{"compound": "monoclinic LaLuTa2S8", "space_group": "Cm", "method": "r²SCAN+rVV10", "theoretical energy gap [eV]": 0.5}
{"compound": "CoPdB", "space_group": "Ima2", "method": "PET-OMat-S (machine-learned potential)", "lowest optical phonon frequency at Γ (imaginary shown as negative) [1/cm]": -111.3}
{"compound": "CoCuAl", "space_group": "P3m1", "method": "DFT (PBEsol)", "net magnetization [μ_B/atom]": 0.4}
{"compound": "trigonal YSc5N6", "space_group": "P-3m1", "method": "PET-OMAD-S (machine-learned potential)", "c44 [GPa]": 157.3, "VRH Poisson's ratio": 0.184, "aggregate compressional wave velocity V_P [km/s]": 9.237, "shear sound speed (polycrystalline) [km/s]": 5.750, "Debye temperature from elastic constants [K]": 832.3}
{"compound": "AlScO3", "space_group": "Pm-3m", "method": "vdW-DF", "volume [Å3/atom]": 10, "experiment": "AlScO3 (Pnma): volume 9.30 Å³/atom (diffraction)"}
{"compound": "RuCo2Al", "space_group": "Fm-3m", "method": "DFT (PBEsol)", "aggregate compressional wave velocity V_P [km/s]": 6.239, "shear sound speed (polycrystalline) [km/s]": 3.172, "Debye temperature from elastic constants [K]": 462.0}
{"compound": "InGa2As2Sb", "space_group": "I-4m2", "method": "hybrid DFT (HSE06)", "theoretical energy gap [eV]": 0.5}
{"compound": "CoRu3Si8", "space_group": "R-3m", "method": "DFT (PBE)", "density ρ [g/cc]": 5.590, "average nearest-neighbor distance [angstrom]": 2.393, "lattice parameter a [angstrom]": 3.770, "unit-cell parameter c [angstrom]": 42.50, "mean bond length between the Ru site and its 8 nearest neighbours [angstrom]": 2.477}
{"compound": "VMo2Si6", "space_group": "Fmmm", "method": "DFT (PBE)", "maximum distance from V to its first-shell neighbors [angstrom]": 2.620}
{"compound": "rhombohedral BiSb3Se3Te3", "space_group": "R3m", "system": "ε_biax = -0.75% in the (001) plane", "method": "r²SCAN+D3(BJ)", "theoretical energy gap [eV]": 0.2}
{"compound": "CrCoNi2B4", "space_group": "Pm", "system": "-1.5% biaxial strain in the (001) plane", "method": "DFT (PBE)", "mean density of states in a window of roughly ±0.2 eV centred on E_F [states/eV per atom]": 0.558, "energy difference ΔE with respect to the unstrained lattice [meV atom⁻¹]": 4.544, "mean in-plane stress (negative in compression) [GPa]": -5.793}
{"compound": "hexagonal cobalt disilicide", "space_group": "P6/mmm", "method": "DFT (PBE)", "mean density of states in a window of roughly ±0.2 eV centred on E_F [states/eV per atom]": 1.005, "E − E_fluorite [meV atom⁻¹]": 781.0, "spin polarization ratio near the Fermi energy [%]": 2.50}
{"compound": "hexagonal MoReTe4", "space_group": "P-6m2", "system": "external pressure of 3 GPa", "method": "HSEsol", "net magnetization [μ_B/atom]": 0.2}
{"compound": "rhombohedral AuGaSTe", "space_group": "R3m", "system": "external pressure of 0.5 GPa", "method": "PBE+D3(BJ)", "relative change in volume ΔV/V_0 [%]": -0.899}
{"compound": "monoclinic AuCu2Sn3", "space_group": "Cm", "system": "ε_biax = -1.5% in the (001) plane", "method": "MACE-MPA-0 (machine-learned potential)", "volume [Å3/atom]": 21}
{"compound": "orthorhombic manganese dioxide", "space_group": "Pnnm", "method": "DFT (r2SCAN)", "highest spin moment of any atom [μ_B]": 2.680, "experiment": "MnO2 (rutile, P42/mnm): ordered moment 2.34 μB (for Mn, neutron scattering)"}